First-principles data

* MgCoO2 (magnesium cobalt oxide) (Cm), +0.5% biaxial strain in the (100) plane: rigid-ion Morse (force field) E_strain 0.223 meV/atom, average of the two in-plane principal stresses (tension taken as positive) 0.599 GPa
* NaCl (sodium chloride) (P63/mmc), started as wurtzite: GW (G₀W₀@PBE) calculated energy gap 7.72 eV [experiment: NaCl (Fm-3m): band gap = 8.5 eV]
* La3YO6 (lanthanum yttrium oxide) (P3m1), -3% uniaxial strain along [1-100]: HSE06@PBE calculated energy gap 5.77 eV
* ClMn2P (Cm): MACE-MPA-0 (machine-learned potential) (remark: doubtful: it relaxed to a cell whose proportions differ from the given one's by over 8%) volume 17.9 Å3/atom
* HfNbW2Mo2 (Imm2): r2SCAN near-Fermi-level density of states (DOS, window half-width ≈ 0.2 eV) 0.495 states/eV per atom
* Al4As4GaP (R3m), -2% biaxial strain in the (0001) plane: GFN1-xTB (tight binding) E_strain 7.877 meV/atom, average of the two in-plane principal stresses (tension taken as positive) -2.949 GPa
* PtSSe, 2D sheet: LDA (remark: doubtful) VBM depth below vacuum 6.51 eV
* Cd2MgWO6 (cadmium magnesium tungsten oxide) (I4/m): PBE minimum optical phonon frequency ω_min at the Γ point (imaginary modes negative) -166.7 1/cm, mean high-frequency relative permittivity 5.856, long-wavelength index of refraction (isotropic average) 2.420
* GeO4Si (C2): MACE-MPA-0 (machine-learned potential) volume 16.5 Å3/atom
* CdZn3O4 (Cm), +1% biaxial strain in the (100) plane: PBEsol longest Cd bond length in the first coordination shell 2.203 Å, (100) out-of-plane strain -1.119 %
* Be2YNbSi2 (beryllium yttrium niobium silicide) (P-3m1), -2% biaxial strain in the (0001) plane: PBEsol (0001) out-of-plane strain 1.399 %
* Nb2CoInS2 (niobium cobalt indium sulfide) (Pm), +1.5% biaxial strain in the (001) plane: SevenNet-0 (machine-learned potential) volume 16.9 Å3/atom